Formula, Symmetry, System, Functional, Remark, Result, observed
Ru2Ir, #164, "(10-10) slab, 4.7 Å thick", DFT-LDA, doubtful, average DOS within approximately ±0.2 eV of the Fermi level 1.331 states/eV per atom, -
TiVAl2, #123, "(110) slab, 9.6 Å thick", SevenNet-l3i5 (machine-learned potential), -, surface energy σ 1.80 J/m², -
C40 TaSi2, P6422, "(11-20) surface, 7.9 Å film", r2SCAN+SOC, -, WF 4.31 eV, TaSi2 (P6422): work function = 4.75 eV
barium hexafluoronickelate(IV), #166, "(11-20) slab, 11.0 Å thick", r²SCAN, -, calculated min. direct gap 1.918 eV, -
selenium monosulfide, #19, -, r2SCAN+D3(BJ), -, calculated maximum gap around the Fermi energy 1.447 eV; calculated HOMO-LUMO gap 1.447 eV, -
Sr6In2NF, Fm-3m, "Sn substituting for In, 1 in 8", rev-vdW-DF2, doubtful: it includes the strain energy of another functional's geometry, ΔE_sub -0.92 eV, -
Y3Zn2Al7, #166, "Al_Zn (q = 0) defect, 48-atom host supercell, chemical potentials taken from the elemental phases", r2SCAN+SOC, -, defect formation energy 0.47 eV, -
Ti3O4, #139, "N_O defect (4-fold site), sublattice concentration 1/20", DFT-LDA, -, average DOS within approximately ±0.4 eV of the Fermi level 0.346 states/eV per atom, -
hexagonal YGaO3, #185, "Se_Ga defect, sublattice concentration 1/6", r²SCAN, -, net magnetic moment of the simulation cell (spin only) 1 μB, -
Li2TeCl6, #162, -, SevenNet-0+D3(BJ) (machine-learned potential), -, formation enthalpy -1.33 eV per atom, -
Nb2Co3Sn, -, "(10-10) thin film, approximately 9 Å thick, indexed in the ordered unit cell, with Pt on the outermost Co sites", BEEF-vdW, -, WF 4.80 eV, -
TaRuCu2, #139, -, GGA-PBEsol, -, θ_D^el 347.0 K, -